Task: estimate the PBEsol result for MoGeAs in P4/nmm (on the lattice of NbGeAs).
Answer: theoretical energy gap 0.0 eV

Task: estimate the LDA result for VNb2 in I4/mmm.
Answer: electronic density of states near the Fermi level (within about 0.2 eV) 1.500 states/eV per atom, average band velocity magnitude at EF 4.096 10⁵ m/s, Voigt–Reuss–Hill shear modulus 14.53 GPa, VRH Young's modulus 42.53 GPa, C11 267.6 GPa and C12 154.0 GPa

Q: What does r2SCAN give for MgY3O in Pm-3m?
A: The ρ(300 K) is 29 μΩ cm.

Q: What does PET-MAD-S 1.6 (machine-learned potential) give for La2Pt4Zn3Ag in #21?
A: The volume per atom is 20 Å³/atom.

Task: estimate the PET-MAD-S 1.6 (machine-learned potential) result for PdPtCl6 in #148.
Answer: volume per atom 21 Å³/atom

Task: estimate the r2SCAN result for MgCu2S2 in #166.
Answer: minimum optical phonon frequency ω_min at the Γ point (imaginary modes negative) 57.12 1/cm

Experiment gives Cu2HgSnSe4 (I-42m) a volume of 24.25 Å³/atom (diffraction).
Task: estimate the HSE12 result for stannite Cu2HgSnSe4 in I-42m.
Answer: volume per atom 25 Å³/atom

Task: estimate the r2SCAN result for SrCaAuAg in #216.
Answer: lattice parameter a 7.498 Å, density ρ 6.815 g/cm3 and average distance from each atom to its closest neighbor 3.247 Å

Task: estimate the PBEsol result for Y2Zr3Zn2 in #160.
Answer: Voigt–Reuss–Hill shear modulus 37.88 GPa, VRH Young's modulus 98.06 GPa, C11 143.0 GPa, C12 59.17 GPa, C13 43.14 GPa and C33 139.7 GPa

Task: estimate the HSE03 result for LaCu4In in #65.
Answer: volume per atom 18 Å³/atom

Experiment gives unstrained SiC (3C, F-43m) a smallest direct gap of 6.0 eV (298 K).
Task: estimate the r2SCANh result for silicon carbide in #136 (+1.6% biaxial strain in (001), no Poisson relaxation).
Answer: theoretical minimum vertical band gap 4.099 eV

Task: estimate the r2SCAN result for Co2MnIn in #225.
Answer: ΔEf 0.0 eV/atom

Q: What does PBEsol give for LaAl in #221?
A: The C44 is 53.83 GPa, the Poisson's ratio νH in the Hill approximation is 0.252, the isotropic aggregate VP is 4.344 km s⁻¹, the transverse sound velocity vt of the polycrystalline aggregate is 2.500 km s⁻¹ and the elastic-constant Debye temperature TD is 277.6 K.

Q: What does BEEF-vdW give for laitakarite (Bi4Se2S)?
A: The ΔEf is -0.3 eV/atom.

Q: What does PBEsol give for NaTlCdS2 in #12?
A: The transverse sound velocity vt of the polycrystalline aggregate is 1.573 km s⁻¹ and the elastic-constant Debye temperature TD is 178.7 K.

Task: estimate the PBEsol result for Cs3PS3 in R3m (+1.5% uniaxial strain along [1-100]).
Answer: volume per atom 33 Å³/atom